Computed values

formula; space group; case; functional; V/N [Å3/atom]; lab value
Mn-Ni-Ag-Al compound Mn₂NiAgAl₄; Pmmm, No. 47; -; PET-OMat-S (machine-learned potential); 13.7; -
In2SeS; P-6m2; -; PBE+D4; 27.7; -
CrNb3S6; P6322; +1% biaxial strain in the (10-10) plane; PET-OMat-S (machine-learned potential); 17.7; -
2H-plumbous iodide; -; -1.5% equibiaxial strain in (0001); rev-vdW-DF2; 41.7; unstrained PbI2 (P-3m1): volume 41.79 Å³/atom (diffraction)